{"formula": "Al2 Ir2 Mg1 Ni1 Zr3", "sg": "#38", "xc": "HISS", "calculated band gap Eg [eV]": 0.00}
{"formula": "Mg2Cd3Te5", "sg": "C2", "case": "(100) surface, 5.1 Å film", "xc": "DFT-PBEsol", "calculated band gap Eg [eV]": 1.63, "experimental value": "Cd0.6Mg0.4Te (alloy, F-43m): band gap = 2.35 eV (film, 5 K)"}
{"formula": "W-Ir-Rh compound W2IrRh", "sg": "#139", "xc": "DFT-HSE06", "calculated band gap Eg [eV]": 0.00}
{"formula": "Al1 In2 N1 P2", "sg": "#44", "case": "(010)-oriented surface, film 9.8 angstroms in thickness", "xc": "DFT-HSE06", "calculated band gap Eg [eV]": 0.75}
{"formula": "Nb-Ag compound Nb4Ag3", "sg": "#191", "xc": "DFT-PBEsol", "calculated band gap Eg [eV]": 0.00}
{"formula": "Ni-Zn compound Ni7Zn3", "sg": "#12", "case": "(110)-oriented surface, film 10.3 angstroms in thickness", "xc": "DFT-PBEsol", "calculated band gap Eg [eV]": 0.00}
{"formula": "zirconium molybdate", "sg": "#12", "xc": "evGW0@r2SCAN", "calculated band gap Eg [eV]": 4.89}
{"formula": "SC16 gallium arsenide", "case": "(001)-oriented surface, film 6.9 angstroms in thickness", "xc": "DFT-PBEsol", "calculated band gap Eg [eV]": 1.24, "experimental value": "bulk GaAs (sphalerite, F-43m): band gap = 1.43 eV (at Γ)"}
{"formula": "PdNi2B (palladium nickel boride)", "sg": "#63", "case": "(010)-oriented surface, film 8.3 angstroms in thickness", "xc": "optB88-vdW", "calculated band gap Eg [eV]": 0.00}
{"formula": "Ba2SnBi2", "sg": "Cmc21", "case": "(100) surface, 7.0 Å film", "xc": "DFT-PBEsol", "remark": "doubtful: the gap is so narrow that the bands may be crossed or inverted", "calculated band gap Eg [eV]": 0.04}
{"formula": "As4 Cd2 Ge1 Sn1", "sg": "#121", "xc": "DFT-HSE06", "calculated band gap Eg [eV]": 0.00}
{"formula": "Rh6Zn5B (rhodium zinc boride)", "sg": "#71", "case": "(001)-oriented surface, film 12.2 angstroms in thickness", "xc": "DFT-r2SCAN", "calculated band gap Eg [eV]": 0.00}
{"formula": "Al2 As2 In1 Sb1", "sg": "#8", "xc": "optB88-vdW", "calculated band gap Eg [eV]": 0.70}
{"formula": "CaMgF4", "sg": "C2/c", "case": "(110) surface, 9.6 Å film", "xc": "HISS", "calculated band gap Eg [eV]": 8.90}
{"formula": "lanthanum niobate", "sg": "#36", "xc": "HSEsol", "calculated band gap Eg [eV]": 4.46, "experimental value": "LaNbO4 (monoclinic fergusonite, C2/c): band gap = 4.35 eV (powder, UV-vis diffuse reflectance)"}
{"formula": "Sb1 Sc5 Se4", "sg": "#71", "xc": "DFT-r2SCAN", "calculated band gap Eg [eV]": 0.00}
{"formula": "Nb1 Se3 Te1 Zr1", "sg": "#6", "xc": "r2SCAN+rVV10", "calculated band gap Eg [eV]": 0.00}
{"formula": "ordered In0.5Ga0.5S", "sg": "#186", "case": "two-dimensional crystal, 1-layer slab", "xc": "r2SCAN+D3(BJ)", "calculated band gap Eg [eV]": 2.44}
{"formula": "Mn2TiSe4", "sg": "Cm", "case": "(010) surface, 5.2 Å film", "xc": "DFT-HSE06", "remark": "doubtful: the cells may be in different spin or electronic states, so their differences needn't come from the stated change", "calculated band gap Eg [eV]": 0.71}
{"formula": "Zr-Ti-Sn-Pb compound Zr3Ti3Sn2Pb", "sg": "#189", "xc": "DFT (LDA)", "calculated band gap Eg [eV]": 0.00}
{"formula": "AlSiO3", "sg": "P-31m", "xc": "HISS", "calculated band gap Eg [eV]": 7.60}
{"formula": "Br6 Mg1 Rb1 Sb1", "sg": "#149", "case": "(11-20)-oriented surface, film 10.6 angstroms in thickness", "xc": "DFT-HSE06", "calculated band gap Eg [eV]": 3.64}
{"formula": "Mg2CdO3 (magnesium cadmium oxide)", "sg": "#9", "case": "(010)-oriented surface, film 10.1 angstroms in thickness", "xc": "DFT-r2SCAN", "calculated band gap Eg [eV]": 2.20}
{"formula": "BaSrHfSe4 (barium strontium hafnium selenide)", "sg": "#6", "xc": "DFT-PBEsol", "calculated band gap Eg [eV]": 1.88}